Simulation summary

rock-salt PuAs by MS1 → near-Fermi-level density of states (DOS, window half-width ≈ 0.2 eV) 3.719 states/eV per atom, average Fermi velocity 0.646 10⁵ m/s, spin polarization near the Fermi level 99.37 %, largest local magnetic moment (spin contribution) 5.006 μ_B; vs measured: ordered moment 0.75 μB (for Pu, at a low temperature, by neutron diffraction, on a single crystal)
BiSc4S3 (Pmmm, no. 47) by DFT (r2SCAN) → near-Fermi-level density of states (DOS, window half-width ≈ 0.2 eV) 0.502 states/eV per atom
Ga6Au3Pd (P3m1, no. 156), external pressure of 4 GPa by DFT-PBEsol → near-Fermi-level density of states (DOS, window half-width ≈ 0.2 eV) 0.300 states/eV per atom
TaS2 (R-3m, no. 166) by r²SCAN+D3(BJ) → near-Fermi-level density of states (DOS, window half-width ≈ 0.2 eV) 0.506 states/eV per atom
PbAlAgTe4 (I-4, no. 82) by BEEF-vdW → near-Fermi-level density of states (DOS, window half-width ≈ 0.2 eV) 0.226 states/eV per atom
PdCo (Pm-3m, no. 221) by DFT-PBEsol → near-Fermi-level density of states (DOS, window half-width ≈ 0.2 eV) 1.613 states/eV per atom, average Fermi velocity 2.444 10⁵ m/s, spin polarization near the Fermi level -87.48 %, largest local magnetic moment (spin contribution) 1.942 μ_B; vs measured: PdCo (phase not stated): ordered moment 2 μB (for Co, neutron diffraction)
Ru5Cr (Cmmm, no. 65) by DFT (r2SCAN) → near-Fermi-level density of states (DOS, window half-width ≈ 0.2 eV) 1.155 states/eV per atom
AlCuAgCo (Pmmm, no. 47) by DFT (LDA) → near-Fermi-level density of states (DOS, window half-width ≈ 0.2 eV) 0.514 states/eV per atom, average Fermi velocity 3.161 10⁵ m/s
GaZnCo4N2 (P-6m2, no. 187) by hybrid DFT (HSE06) → near-Fermi-level density of states (DOS, window half-width ≈ 0.2 eV) 0.187 states/eV per atom
Sc3TaCo4 (P4/mmm) by DFT-PBEsol → near-Fermi-level density of states (DOS, window half-width ≈ 0.2 eV) 0.889 states/eV per atom
MoNbS4, two-dimensional (2D) nanosheet by DFT-PBEsol → near-Fermi-level density of states (DOS, window half-width ≈ 0.2 eV) 0.524 states/eV per atom
Al4Ni3Ru2W (P4mm, no. 99) by AM05 → near-Fermi-level density of states (DOS, window half-width ≈ 0.2 eV) 0.621 states/eV per atom
InCu2AgAu2 (P3m1, no. 156) by DFT (r2SCAN) → near-Fermi-level density of states (DOS, window half-width ≈ 0.2 eV) 0.273 states/eV per atom
Sn2GePb5 (Amm2, no. 38) by DFT (r2SCAN) → near-Fermi-level density of states (DOS, window half-width ≈ 0.2 eV) 0.187 states/eV per atom
WC (P63/mmc), on the lattice of WN by MS2 → near-Fermi-level density of states (DOS, window half-width ≈ 0.2 eV) 0.276 states/eV per atom
hcp Ni (P63/mmc) by DFT-PBEsol → near-Fermi-level density of states (DOS, window half-width ≈ 0.2 eV) 1.981 states/eV per atom, average Fermi velocity 2.149 10⁵ m/s, spin polarization near the Fermi level -83.06 %, largest local magnetic moment (spin contribution) 0.649 μ_B; vs measured: Ni (Fm-3m): ordered moment 0.62 μB (for Ni, neutron scattering)
Al4LaCa (F-43m, no. 216) by hybrid DFT (HSE06) → near-Fermi-level density of states (DOS, window half-width ≈ 0.2 eV) 0.603 states/eV per atom
AlFe2B2 MAB phase, uniaxial [100] strain of +3.6% by DFT (r2SCAN) → near-Fermi-level density of states (DOS, window half-width ≈ 0.2 eV) 0.164 states/eV per atom, spin polarization near the Fermi level 46.28 %, largest local magnetic moment (spin contribution) 1.606 μ_B, E(ε) − E(0) 14.01 meV per atom, uniaxial stress (+ tensile, − compressive) 13.56 GPa; vs measured: unstrained AlFe2B2 (orthorhombic AlFe2B2 type, Cmmm): ordered moment 1.4 μB (for Fe, neutron powder diffraction)
L21 AlCu2Ti by DFT-PBEsol → near-Fermi-level density of states (DOS, window half-width ≈ 0.2 eV) 0.423 states/eV per atom, average Fermi velocity 4.976 10⁵ m/s
Hf2NbSe2Te4 (P3m1), +4.5% biaxial strain in the (0001) plane, other dimensions held by MN12-SX → near-Fermi-level density of states (DOS, window half-width ≈ 0.2 eV) 0.200 states/eV per atom
B19 PtMo, +3% biaxial strain in (001), no Poisson relaxation by r²SCAN+rVV10 → near-Fermi-level density of states (DOS, window half-width ≈ 0.2 eV) 0.756 states/eV per atom, average Fermi velocity 3.587 10⁵ m/s
Ir2Nb3Zr3 (Pmm2, no. 25) by r²SCAN+rVV10+SOC → near-Fermi-level density of states (DOS, window half-width ≈ 0.2 eV) 0.797 states/eV per atom
Ti2VSi3 (Amm2), -0.5% biaxial strain in the (010) plane by LDA (VWN) → near-Fermi-level density of states (DOS, window half-width ≈ 0.2 eV) 0.677 states/eV per atom
NbW2Mo4 (C2/m), at 8 GPa by DFT-PBEsol → near-Fermi-level density of states (DOS, window half-width ≈ 0.2 eV) 0.487 states/eV per atom
AlCu8 (I4/mmm, no. 139) by r²SCAN+SOC → near-Fermi-level density of states (DOS, window half-width ≈ 0.2 eV) 0.312 states/eV per atom
HgPb3Te4 (P4/mmm, no. 123), external pressure of 6 GPa by DFT (r2SCAN) (remark: doubtful: the average over energy may be far from the value at the Fermi level itself, and can even change the other way) → near-Fermi-level density of states (DOS, window half-width ≈ 0.2 eV) 0.269 states/eV per atom
Rh3Ni2Cu (P3m1) by DFT-PBEsol → near-Fermi-level density of states (DOS, window half-width ≈ 0.2 eV) 1.476 states/eV per atom, spin polarization near the Fermi level -15.89 %, largest local magnetic moment (spin contribution) 0.680 μ_B
GaSe (Fm-3m) by hybrid DFT (HSE06) → near-Fermi-level density of states (DOS, window half-width ≈ 0.2 eV) 0.387 states/eV per atom, average Fermi velocity 10.27 10⁵ m/s
V2WSiGe5 (P1), -3.6% uniaxial strain along [010] by r²SCAN+rVV10 → near-Fermi-level density of states (DOS, window half-width ≈ 0.2 eV) 0.469 states/eV per atom, E(ε) − E(0) 18.57 meV per atom, uniaxial stress (+ tensile, − compressive) -11.95 GPa
Mo5VGe2 (P-4m2, no. 115) by hybrid DFT (HSE06) → near-Fermi-level density of states (DOS, window half-width ≈ 0.2 eV) 0.402 states/eV per atom
Ti2GeN (P63/mmc, no. 194), under +2.25% shear between [0001] and [1-100] by TPSS → near-Fermi-level density of states (DOS, window half-width ≈ 0.2 eV) 0.533 states/eV per atom
Al3Cu3Rh (R3m, no. 160) by AM05 → near-Fermi-level density of states (DOS, window half-width ≈ 0.2 eV) 0.401 states/eV per atom